ordered Hf$_{0.5}$Zr$_{0.5}$H$_{2}$ in P4/mmm by LDA → V/N 8.5 Å³ per atom
InGa$_{2}$Te$_{2}$Se in Cm, +1.5% biaxial strain in the (001) plane by rVV10 → V/N 32.3 Å³ per atom
CuGeF$_{6}$ in P-1, -1% biaxial strain in the (001) plane by r²SCAN → V/N 11.5 Å³ per atom
Zn3V2O8 in P-1, at 5 GPa by PBEsol → V/N 11.4 Å³ per atom
Zn$_{2}$PbO$_{4}$ in Cmmm by PBEsol → V/N 12.5 Å³ per atom
Rh2CuAl in Fm-3m by HSE06 → V/N 12.9 Å³ per atom
fluorine in I4/m, at 0.5 GPa by r2SCAN+D3(BJ) (remark: doubtful) → V/N 14.7 Å³ per atom
HfNbZn2 in Fm-3m by PET-OMAD-S (machine-learned potential) → V/N 16.4 Å³ per atom
Cs2ZrBr5I in I4mm, -0.8% biaxial strain in the (100) plane by rev-vdW-DF2 → V/N 37.1 Å³ per atom
cadmium metavanadate in Amm2 by HSE06 → V/N 17.1 Å³ per atom; vs experiment: CdV2O6 (C2/m): volume = 12.01 Å³/atom (diffraction)
CdSnBr$_{6}$ in R-3 by r2SCAN+rVV10 → V/N 29.1 Å³ per atom
ordered Sr$_{0.5}$Ca$_{0.5}$ScNO in Pm by HSE06 → V/N 16.6 Å³ per atom